Simulation summary

| Compound | Symmetry | System | Functional | Remark | Calculated smallest direct gap [eV] | experiment |
|---|---|---|---|---|---|---|
| Al2B3N5 | R3m | under 5 GPa | TASK | - | 4.981 | - |
| CCl2F2 | Fdd2 | under 3 GPa | HSE06+D3(BJ) | - | 7.312 | - |
| Ga5P2As3 | I-4m2 | - | HSE06 | - | 1.905 | GaAs0.6P0.4 (alloy, F-43m): band gap = 1.91 eV (300 K) |
| Cu2ZnHfS4 | I-42m | +1.6% biaxial strain in (001), no Poisson relaxation | HSE06 | - | 2.360 | - |
| MgPb3S2Se2 | Pmm2 | - | PBEsol | doubtful: the gap is so narrow that the bands may be crossed or inverted | 0.068 | - |
| Cu2In4SbPTe4 | C222 | - | N12-SX | - | 0.728 | - |
| Al3Ga2Sb2As3 | Cm | - | HSE06 | - | 1.717 | - |
| PtS2 | R-3m | - | vdW-DF-cx | - | 0.876 | - |